crystal; symmetry; case; expt.; functional; cell volume per atom [Å^3/atom]
orthorhombic CdPtSn2O6; Cmmm, orthorhombic; -0.75% uniaxial strain along [001]; -; PBEsol; 12.6
cubic HfNbF6; Fm-3m, cubic; -; -; r2SCAN; 17.9
BaCu2O3; Cmmm; -; -; MACE-MPA-0 (machine-learned potential); 15.5
Cs2SrZnI2Br4; I4/mmm; -; -; r2SCAN; 38.5
hexagonal ScTaB4; P6/mmm, hexagonal; -; -; PET-MAD-S 1.6 (machine-learned potential); 9.5
SbAlO2S; P4mm; -; -; PBEsol; 14.5
NbPd2; C2/m; -; -; vdW-DF3-opt2; 15.6
chalcopyrite CuGaS2; -; -; volume 18.75 Å³/atom (diffraction); MS-B86bl; 18.9
monoclinic InGaSSe2; Cc, monoclinic; -; -; r2SCAN; 30.7
tetragonal LiSrAs; P4/nmm, tetragonal; -; LiSrAs (Pnma): volume 23.13 Å³/atom (295 K, diffraction); r²SCAN+SOC; 23.3
tetragonal HfPd5Al; P4/mmm, tetragonal; -; -; PBEsol; 15.6
CsInS2; R-3m; -; -; LDA; 25.4
tetragonal BaAu2BP; I4mm, tetragonal; -; -; HISS; 22.9
tetragonal BaMgAu; P4/nmm, tetragonal; -; -; PBEsol; 28.8
rhombohedral Be2Zn3S2Se3; R3m, rhombohedral; -; -; r2SCAN; 19.3
double perovskite MgLa2GeO6; -; at 15 GPa; -; PET-OMAD-S (machine-learned potential); 10.9